First-principles data

CaSnO3 (Pm-3m), on the lattice of CaTiO3 / WC (remark: doubtful) / hole effective mass m_h* harmonically averaged over directions: 0.931 mₑ
Ag3Cu3Sn2 (Pm), +1% biaxial strain in the (100) plane / DFT (PBE) / density of states within about 0.2 eV of the Fermi energy: 0.292 states/eV per atom / E_strain: 0.802 meV/atom / average in-plane stress (tensile positive): 0.806 GPa
B2 caesium iodide / DFT (PBE) / Hill-averaged Poisson ratio: 0.266 / longitudinal wave speed c_L in a polycrystal: 2.013 km s⁻¹ / transverse wave speed c_T in a polycrystalline solid: 1.136 km s⁻¹ / elastic Debye temperature θ_D: 101.5 K; vs expt.: Poisson's ratio 0.26 (CsCl type), longitudinal speed of sound 2.225 km/s (CsCl type, 286 K, Hill average from single-crystal constants, ultrasonic pulse), transverse speed of sound 1.276 km/s (CsCl type, 286 K, Hill average from single-crystal constants, ultrasonic pulse), Debye temperature 127 K (CsCl type, 298 K)
rock-salt indium(III) nitride / DFT (r2SCAN) / cell volume per atom: 12.6 Å^3/atom; vs expt.: InN (P63mc): volume 15.39 Å³/atom (diffraction)
B1 lanthanum monoarsenide / DFT (r2SCAN) / cell volume per atom: 29.8 Å^3/atom; vs expt.: volume 28.72 Å³/atom (diffraction)
Mo3Nb2VS12, 2D form, +3% in-plane biaxial strain / DFT (PBE) / density of states within about 0.2 eV of the Fermi energy: 0.428 states/eV per atom / E_strain: 23.91 meV/atom / average in-plane stress (tensile positive): 3.976 N/m
germanium(II) oxide, 2D form / DFT (r2SCAN) / CBM depth below vacuum: 3.20 eV
α-titanium (P63/mmc) / spline MEAM (force field) / cell volume per atom: 17.4 Å^3/atom; vs expt.: volume 17.66 Å³/atom (diffraction)
ordered Sn0.25Si0.75O2 (P3), 1.5 GPa / DFT (r2SCAN) / a: 5.085 angstrom / lattice parameter c: 8.989 angstrom / ρ_calc: 2.730 g/cm³ / mean nearest-neighbour (NN) spacing: 1.632 angstrom / ⟨d⟩ from the Sn site to its 4 NNs: 1.922 angstrom
Cr2Si (P-3m1), under biaxial strain of -2.4% in the (11-20) plane, other dimensions fixed / DFT (PBE) (remark: doubtful) / mean nearest-neighbour (NN) spacing: 2.402 angstrom / distance from chromium to the closest atom in its first coordination shell: 2.393 angstrom / longest Cr–neighbour distance in the first coordination sphere: 2.906 angstrom
nickel(IV) oxide (Fd-3m) / PET-OMat-S+D3(BJ) (machine-learned potential) / cell volume per atom: 10.0 Å^3/atom
AlBNSb (P-6m2), on the lattice of AlBNAs / revPBE+D3(BJ) / calculated E_g: 0.00 eV
dipalladium silicide (P63/mmc), 4.5 GPa / DFT (PBEsol) / density of states within about 0.2 eV of the Fermi energy: 0.444 states/eV per atom
ordered MoS0.5Se1.5, 2D form, +0.75% in-plane biaxial strain / GFN1-xTB (tight binding) / calculated E_g^dir: 1.263 eV
ordered Cd0.5Zn0.5Se (P3m1), 6 GPa / PW91 (remark: without LO-TO splitting) / highest-frequency Γ mode without LO–TO splitting: 237 cm-1
LiOH (R3m) / DFT (r2SCAN) (remark: doubtful: it includes the strain energy of another functional's geometry) / relative total energy (Cmcm phase taken as zero): -9.83 meV/atom
tungsten mononitride (P63mc), 8 GPa / DFT (PBE) / cell volume per atom: 11.6 Å^3/atom; vs expt.: WN (P-6m2) at ambient pressure: volume 10.23 Å³/atom (diffraction)
Ba3ZrTi2O9 (Pmm2), at 8 GPa / DFT (PBE) / effective mass of electrons: 0.73 mₑ
HfTaC2 (P4/mmm), 10 GPa / PET-OMAD-S (machine-learned potential) / lowest ω_opt(Γ) (< 0 if imaginary): 159.3 cm-1
HfTa2Ge6 (C222), -2% biaxial strain in the (100) plane / PET-MAD-S 1.6 (machine-learned potential) / cell volume per atom: 15.9 Å^3/atom
Si2GeO6 (C2), +0.8% biaxial strain parallel to (001) / rigid-ion Morse (force field) / E_strain: 0.393 meV/atom / average in-plane stress (tensile positive): 0.586 GPa
Li2AgBi (Cmcm) / MACE-MPA-0 (machine-learned potential) / bulk modulus: 29 GPa
niobium oxydiiodide (C2), -1% [001] uniaxial strain / PBE0@PBE / calculated E_g^dir: 2.447 eV
zirconium(IV) sulfide, 2D form / DFT (PBEsol) / CBM depth below vacuum: 5.35 eV
Cs3CrF6 (Fm-3m) / DFT (r2SCAN) / magnetic moment per atom: 0.30 μB/atom
Cd6S3Se2Te (P31m) / Stillinger-Weber (force field) / elastic constant C44: 30.63 GPa
ScBAs2 (Amm2) / SevenNet-0 (machine-learned potential) / formation energy per atom: -0.31 eV per atom
ordered Mg0.75Zn0.25O (P4/mmm) / rigid-ion Morse (force field) / cell volume per atom: 9.4 Å^3/atom
CdS (P63mc), at 1 GPa / DFT (r2SCAN) / calculated E_g^dir: 1.551 eV; vs expt.: CdS (sphalerite, F-43m) at ambient pressure: band gap 2.42 eV (298 K)
ordered AlSe0.75S0.25 (P3m1), +3% biaxial strain parallel to (0001) / PBE+D3(BJ) / a: 3.795 angstrom / lattice parameter c: 15.85 angstrom / ρ_calc: 3.167 g/cm³ / mean nearest-neighbour (NN) spacing: 2.449 angstrom / distance from sulfur to the closest atom in its first coordination shell: 2.386 angstrom / longest S–neighbour distance in the first coordination sphere: 2.386 angstrom
Ag2TaNbO6 (R-3) / DFT (PBE) / cell volume per atom: 12.4 Å^3/atom
β-brass (CuZn) / CHGNet 0.3.0 (machine-learned potential) / cell volume per atom: 13.0 Å^3/atom; vs expt.: volume 12.77 Å³/atom (diffraction)